Computed values

Formula & Space group & System & Method & Result & measured \\
\hline
orthorhombic LaScO3 & Pnma & - & DFT-PBEsol & volume 13.1 Å³/atom & volume 13.31 Å³/atom (diffraction) \\
312 MAX phase Ti$_3$C$_2$Ge & - & Nb-on-Ti substitution (6-fold site), 1-in-24 replacement & DFT-PBEsol & substitution energy 0.36 eV & - \\
Ta4Nb3MoC6 & Pm & - & DFT-PBEsol & volume 12.0 Å³/atom & - \\
monoclinic Bi$_3$SbSeTe$_5$ & Cm, no. 8 & (010) surface plane, 8.6 Å thick & DFT-PBE & surface energy 0.26 J/m2 & - \\